- eskolaite (chromia), neutral chromium interstitial (Cr_i), 40-site supercell: DFT-PBEsol largest shift of a host atom 0.190 Å
- gallium aluminum oxide GaAlO3 (R3c), (11-20) slab, 7.3 Å thin film: vdW-DF ionization potential 7.15 eV
- HfZrN2 (P-6m2), (11-20) surface, 7.9 Å film: PET-OMAD-S (machine-learned potential) surface energy 2.53 J/m²
- Bi2SbAsSe3Te3 (Pm): PBE+D3 (remark: doubtful: it includes the strain energy of another functional's geometry) energy of mixing from Bi2Sb2Se3Te3 and Bi2As2Se3Te3 in the Cm structure 2.744 meV/atom
- rock-salt silver chloride(0 0 1) slab, 5.6 Å thin film: PBE0@PBE ionization potential 7.38 eV [experiment: AgCl (Fm-3m): ionisation energy 7.55 eV (UPS)]
- ordered Mg0.25Cd0.75O(0 1 0) slab (Amm2), 4.3 Å thin film: PBE+D3(BJ) work function 5.23 eV
- Nb-W-Mo compound Nb2WMo2 (C2/m), (1 1 0) slab, 8.5 Å thin film: DFT-PBEsol mean distance to the nearest neighbour 2.614 Å, distance between the film's outermost nuclei 7.194 Å, shortest distance between two atoms 2.525 Å
- titanium nickel germanide TiNiGe2 (Pmn21): DFT-PBEsol volume 14.3 Å³ per atom
- ordered Si0.5Sn0.375Ge0.125 (P-43m): DFT-PBE energy of formation 0.14 eV per atom
- ordered Sc0.5In0.5N(1 1 0) slab (P4/mmm), 11.4 Å thin film: LAK (remark: doubtful: it includes the strain energy of another functional's geometry) surface energy 0.94 J/m²
- thorium scandium arsenide ThSc3As4 (Pm-3m), strontium substituting for thorium (Sr_Th), 1 out of 4: DFT-r2SCAN density of states within about 0.4 eV of the Fermi level 0.202 states/eV per atom
- body-centered cubic tantalum(1 1 1) slab, 6.6 Å thin film: DFT-PBE density of states within about 0.2 eV of the Fermi level 1.149 states/eV per atom
- cadmium zinc oxide CdZn5O6 (Pmm2), neutral zinc vacancy (V_Zn) (site 2 of 3), 24-site supercell: DFT-PBE mean outward shift of the defect site's first shell of neighbours 0.201 Å, largest shift of a host atom 0.255 Å
- hafnium tantalum selenide HfTaSe4 (P2/m), 2D slab, 3 monolayers: vdW-DF-cx work function 5.04 eV
- ordered NbS1.5Se0.5 (P3m1), neutral niobium vacancy (V_Nb) (next to 3 S and 3 Se), 24-atom supercell, elemental reference states: PET-MAD-S 1.6 (machine-learned potential) (remark: doubtful: it includes the strain energy of another functional's geometry) defect formation energy 5.00 eV
- molybdenum monocarbide (MoC) (P63/mmc), (10-10) slab, 10.0 Å thin film: DFT-PBEsol density of states within about 0.2 eV of the Fermi level 0.406 states/eV per atom
- potassium fluoride (KF) (Fm-3m), (0 0 1) slab, 16.0 Å thin film: DFT-HSE06 calculated band gap 6.73 eV [experiment: bulk KF (Fm-3m): band gap 10.9 eV]
- nickel (Ni): DFT-PBEsol net moment 0.64 μB per atom [experiment: saturation moment per atom 0.6 μB (fcc)]
- Zr3Ta2C5 (R-3m), N substituting for C (site 3 of 3), 5% N: DFT-r2SCAN density of states within about 0.4 eV of the Fermi level 0.255 states/eV per atom
- Ti2Ni2GeSi (Pmn21): MACE-MPA-0 (machine-learned potential) lowest optical phonon at the zone centre (negative if imaginary) 102.4 cm⁻¹
- Li3PSeS3 (Cm): SevenNet-0+D3(BJ) (machine-learned potential) energy of formation -0.96 eV per atom
- BiSbSeTe2 (R3m), 2D slab, 2 monolayers: PBE+D3(BJ) (remark: doubtful) ionization potential 4.85 eV
- h-magnesium oxide(10-10) slab, 9.1 Å thin film: HSE06@PBE calculated smallest direct gap 4.635 eV [experiment: bulk MgO (magnesia, Fm-3m): band gap 7.8 eV]
- lithium sodium carbonate (NaLiCO3) (C2/m): MACE-MPA-0+D3(BJ) (machine-learned potential) highest zone-centre vibration of the computed cell 1415 cm⁻¹
- Ni2SbPS6 (P31m): DFT-r2SCAN largest spin moment on one atom 0.861 μB
- nickel iridium silicide Ni3IrSi4 (Pm): DFT-r2SCAN density of states within about 0.4 eV of the Fermi level 0.262 states/eV per atom
- ytterbium carbide YbC6 (P63/mmc): RPBE density of states within about 0.4 eV of the Fermi level 0.208 states/eV per atom
- ordered W0.5Mo0.5O3 (Pmc21), 2D slab, 2 monolayers: DFT-r2SCAN (remark: doubtful) electron affinity 6.98 eV
- ordered Mg0.5Zn0.5O (P3m1), neutral magnesium vacancy (V_Mg), -4.5% biaxial (0001) strain, 36-atom supercell, elemental reference states: PBE+D3 (remark: doubtful: it includes the strain energy of another functional's geometry) defect formation energy 8.51 eV
- ordered Sn0.5Si0.5O2(0 1 0) slab (Cmmm), 16.1 Å thin film: DFT-PBEsol electron affinity 5.71 eV
- InGa2Al3As3P3 (P1): DFT-PBEsol density 4.044 g/cm³, mean distance to the nearest neighbour 2.406 Å, lattice constant a 7.963 Å, lattice constant b 7.964 Å, lattice constant c 10.54 Å, mean distance from As to its 4 nearest neighbours 2.469 Å
- GeSb2Se2Te2(0001) slab (R-3m), 13.0 Å thin film: PET-OMAD-S (machine-learned potential) surface energy 0.28 J/m²